DFT results

HSE03 predicts that an atomically thin sheet of SnZnSe2 has a calculated E_gap of 1.8 eV.
GGA-PBE gives PbHfO3 (P4mm) an electron effective mass m* of 0.31 m_0.
GGA-PBEsol gives Ti2TaAlC2 (P6_3/mmc) a mean density of states in a window of roughly ±0.4 eV centred on E_F of 0.346 states/eV per atom.
r²SCAN predicts that an atomically thin sheet of B2CTe (bilayer, 180° twist, B on top of Te) (remark: doubtful) has a work function of 3.0 eV.
GGA-PBE predicts that Sn2Si3Ge3 (P2_1) (periodic 2/2 multilayer) has an enthalpy of formation of 0.1 eV/atom.
PET-OMAD-S+D3(BJ) (machine-learned potential) gives HfCl4 (P2/c) a cell volume per atom of 25 Å3/atom. Measurements on it find a volume of 27.35 Å³/atom (diffraction).
DFT-LDA predicts that a sheet of PtTe2 has an ionization potential of 4.9 eV.
HSE06@PBE predicts that rock-salt CaTe (Fm-3m) has a calculated E_gap of 2.3 eV. When CaTe (Fm-3m) is measured, the optical gap is 4.1 eV.
r2SCAN+D3(BJ) predicts that an atomically thin sheet of BiSbS3 (bilayer, 180° twist, S on top of S) (remark: doubtful) has an ionization potential of 6.2 eV.
revPBE gives Ta2Mo2CN (P2/m) a mean density of states in a window of roughly ±0.4 eV centred on E_F of 0.501 states/eV per atom.
GGA-PBE predicts that NiPd (P-3m1) (periodic 2/2 multilayer) has a calculated E_gap of 0.0 eV.
r²SCAN predicts that PdPtGeSi (Pm) (periodic 2/2 multilayer) (remark: doubtful: it includes the strain energy of another functional's geometry) has an enthalpy of formation of -0.5 eV/atom.